First-principles data

Formula	Symmetry	System	Method	Remark	Result	expt.
rock-salt hafnium nitride	Fm-3m, No. 225	-	DFT (LDA)	without LO-TO splitting	highest zone-center phonon 522 cm-1	-
calcite-type scandium borate	R-3c, No. 167	at a pressure of 6 GPa	RPBE	-	volume 10 Å³/atom	ScBO3 (R-3c) at ambient pressure: volume 9.93 Å³/atom (diffraction)
Y3Sc4GaN8	Pm, No. 6	-	DFT-PBE	-	volume 13 Å³/atom	-
Mn2Fe3PdNi4	P4mm, No. 99	-	SevenNet-0 (machine-learned potential)	-	lowest optical phonon at the zone centre (negative if imaginary) 51.54 cm⁻¹	-